formula, symmetry, case, theory, result, experiment
BaHfAs2O8, C2/m, -, r²SCAN, softest optical mode frequency at q = 0 (negative if unstable) 27.09 cm^-1; ⟨ε_∞⟩ 3.041; isotropically averaged refractive index n(λ → ∞) 1.744, -
ScZrIn, P63/mmc, -, GGA-PBEsol, "near-Fermi-level density of states (DOS, window half-width ≈ 0.2 eV) 1.391 states/eV per atom; G_H 45.32 GPa; aggregate Young's modulus Y (VRH) 116.3 GPa; C11 149.8 GPa; C12 78.28 GPa; C13 47.57 GPa", -
SrPdF6, Fm-3m, "biaxial ε_∥ = +3%, (001) plane", DFT-LDA, total energy per atom referenced to zero strain 13.93 meV atom⁻¹; direction-averaged in-plane stress σ_ip (positive for tension) 3.922 GPa, -
NaLiNi2O4, P-1, -, BEEF-vdW, total magnetic moment per atom 0.25 μB/atom, -
In3Ga5As8, P3m1, -, r2SCAN+D3(BJ), theoretical direct band gap 0.309 eV, -
thallium hexafluoroarsenate, R-3, "biaxial ε_∥ = -1.5%, (11-20) plane", r²SCAN, softest optical mode frequency at q = 0 (negative if unstable) 45.64 cm^-1; ⟨ε_∞⟩ 2.399; isotropically averaged refractive index n(λ → ∞) 1.549, -
NaCl2, I4/mmm, -, DD-RSH-CAM, theoretical electronic band gap 7.09 eV, -
NbAlC, P4/nmm, -, r²SCAN, a-axis lattice constant 3.163 Å; lattice parameter c 7.856 Å; ρ_calc 5.573 g/cm3; mean nearest-neighbour distance 2.065 Å, -
YPt4Ag, F-43m, -, GGA-PBEsol, softest optical mode frequency at q = 0 (negative if unstable) 49.63 cm^-1, -
In3AlP3As, Pmm2, -, HSE, enthalpy of formation -0.41 eV/atom, -
Ca2BN2Br, R-3m, -, r²SCAN, ρ_calc 2.957 g/cm3; mean nearest-neighbour distance 1.980 Å; a-axis lattice constant 3.866 Å; lattice parameter c 25.88 Å; mean bond length between the Br site and its 6 nearest neighbours 3.122 Å, a = 3.869 Å
LaIrAl6, P4/mmm, -, GGA-PBEsol, mean atomic volume 19.2 Å3/atom, -